DFT results

FrInO2 in I-42d, -2% uniaxial strain along [100] by HSE → theoretical smallest direct gap 3.159 eV
monoclinic Ga$_{2}$SeTe$_{2}$ in Cc, #9, -0.5% equibiaxial strain in (010) by GW (G0W0@r2SCAN) → theoretical smallest direct gap 2.196 eV [expt.: unstrained Ga2SeTe2 (defect zincblende with ordered vacancy planes, F-43m): band gap = 1.22 eV (optical transmission and reflectance)]
α-BeO by HSE → theoretical smallest direct gap 9.522 eV [expt.: band gap = 10.4 eV]
rhombohedral InScS$_{2}$ in R-3m, #166 by GGA-PBEsol → theoretical smallest direct gap 1.102 eV
tetragonal Al$_{3}$NAs$_{2}$ in I-4m2, #119, under 12 GPa by HSEsol → theoretical smallest direct gap 1.310 eV
GaPbIO6 in P312, +1% biaxial strain in the (0001) plane by GGA-PBEsol → theoretical smallest direct gap 1.897 eV
orthorhombic CsPSSe$_{2}$ in Immm, #71 by B3PW91 → theoretical smallest direct gap 2.865 eV
rhombohedral Ca$_{2}$PI in R-3m, #166 by DFT-LDA → theoretical smallest direct gap 1.606 eV
rhombohedral CrCl$_{3}$ in R-3c, #167 by GGA-PBEsol → theoretical smallest direct gap 1.087 eV [expt.: CrCl3 (monoclinic layered, C2/m): optical gap = 3.1 eV (optical transmission)]
monoclinic ordered Sc$_{0.75}$Al$_{0.25}$N in C2/m, #12 by LC-ωPBE → theoretical smallest direct gap 7.439 eV
tetragonal ordered Mg$_{0.25}$Hg$_{0.5}$Zn$_{0.25}$Te in P-4m2, #115 by HISS+SOC → theoretical smallest direct gap 1.208 eV, directional harmonic mean hole mass ⟨1/m$_{h}$*⟩⁻¹ 0.176 m_0
orthorhombic InS in Pnnm, #58 by DFT-LDA (remark: doubtful: the result may owe much to the strain of another method's geometry) → theoretical smallest direct gap 1.605 eV [expt.: smallest direct gap = 2.44 eV (single crystal, 300 K, optical measurements)]
Hf2SiGeO8 in C222 by RS-DDH → theoretical smallest direct gap 6.172 eV
orthorhombic SnCuLaS$_{3}$ in Ama2, #40 by HSE → theoretical smallest direct gap 2.281 eV
rhombohedral MoLi$_{3}$O$_{3}$F$_{3}$ in R3, #146, -1% equibiaxial strain in (0001) by DFT-LDA → theoretical smallest direct gap 4.169 eV
triclinic BeMgCsBr$_{5}$ in P1, #1, at the lattice parameters of CsMgBeCl$_{5}$ by DD-RSH-CAM → theoretical smallest direct gap 7.362 eV
yavapaiite-type BaGeP$_{2}$O$_{8}$ in C2/m, #12 by HISS+SOC → theoretical smallest direct gap 8.046 eV
hexagonal NaICl$_{2}$ in P6$_{3}$/mmc, #194 by HSE → theoretical smallest direct gap 2.582 eV
Ba2In2O5 in P21/c, on the lattice of Ba2Bi2O5 by LMBJ → theoretical smallest direct gap 2.887 eV [expt.: Ba2In2O5 (Ima2): optical gap = 2.94 eV (at an unstated temperature, by diffuse reflectance spectroscopy, on a polycrystal)]
rhombohedral SbAlSe$_{3}$ in R3m, #160 by r2SCAN+rVV10 → theoretical smallest direct gap 0.832 eV
monoclinic GaZnAgS$_{3}$ in Cm, #8 by GW (G0W0@HSE06) → theoretical smallest direct gap 2.359 eV
rhombohedral ScAg$_{2}$NaCl$_{6}$ in R-3, #148, +2% strain along [1-100], no Poisson relaxation by DD-r2SCANH (remark: doubtful: differences from other cells or methods may come from unequal k-meshes, smearings or other settings) → theoretical smallest direct gap 6.180 eV
orthorhombic GaSc$_{2}$Y$_{2}$N$_{5}$ in Immm, #71 by HSE → theoretical smallest direct gap 1.847 eV
monoclinic GeZr$_{2}$O$_{6}$ in Cm, #8 by r2SCAN+D3(BJ) → theoretical smallest direct gap 3.271 eV